| crystal | symmetry | system | method | remark | result | expt. |
|---|---|---|---|---|---|---|
| cubic In4S3Se | Pm-3m, no. 221 | - | SCAN | doubtful: it includes the strain energy of another functional's geometry | energy of mixing from InSe and InS in the Fm-3m structure 7.706 meV/atom | - |
| PdZnAl4 | I222 | In substituting for Zn, under -1.2% of biaxial strain in the (100) plane, 1 in 4 | AM05 | doubtful: it includes the strain energy of another functional's geometry | substitution energy 1.29 eV | - |
| orthorhombic AuCuSn2 | Imm2, no. 44 | - | PW91 | doubtful: it includes the strain energy of another functional's geometry | energy of formation -0.02 eV per atom | - |
| rhombohedral chromium silicon telluride | R-3, no. 148 | 2D sheet, 2 monolayers | rev-vdW-DF2 | - | electron affinity 4.73 eV | - |
| tetragonal FePdSi2Zr | I-4m2, no. 119 | - | PBE | - | energy of formation -0.67 eV per atom | - |
| BC8 germanium | - | (1 1 0) surface, hydrogen-terminated film, 7.4 Å thick | r2SCAN | - | calculated smallest direct gap 0.827 eV | - |
| trigonal Mo2SSeTe2 | P3m1, no. 156 | neutral V_Te (site 2 of 2), calculated in a cell of 24 atoms | rev-vdW-DF2 | - | mean outward shift of the defect site's first shell of neighbours -0.075 Å; largest shift of a host atom 0.092 Å | - |
| tetragonal CHfNTi | P4/mmm, no. 123 | (1 1 0) surface, 6.8 Å thick layer | PBE | - | surface energy 1.34 J/m² | - |
| monoclinic silica | Cc, no. 9 | - | PBEsol | - | volume 15.5 Å³ per atom | volume 14.65 Å³/atom (diffraction) |
| monoclinic Hf2S10Zr3 | C2/m, no. 12 | - | PET-OMAD-S+D3(BJ) (machine-learned potential) | - | energy of formation -1.71 eV per atom | - |
| rhombohedral Al2GaInO6 | R3, no. 146 | neutral V_In, 40 atoms per supercell, pure elements as reference | PET-OMat-S (machine-learned potential) | - | defect formation energy 7.30 eV | - |
| bcc molybdenum | - | Nb_Mo, on 1 of 32 sublattice sites | LDA | - | lattice constant a 3.114 Å; mean distance from the doped site to its 8 nearest neighbours 2.713 Å; change in volume per atom 0.366 % | - |
| orthorhombic NbScSi2 | Pmn21, no. 31 | - | PBEsol | without LO-TO splitting | top optical phonon 431 cm⁻¹ | - |
| GeSn3O8 | Pmmm | - | LDA | - | energy of formation -1.85 eV per atom | - |
| monoclinic AlGaIn2O6 | Pm, no. 6 | - | PBE+D3(BJ) | doubtful: it includes the strain energy of another functional's geometry | energy of formation -1.86 eV per atom | - |
| CuPt-ordered AlAs2Ga | - | (11-20) surface, 10.0 Å thick layer | PBEsol | - | electron affinity 4.46 eV | - |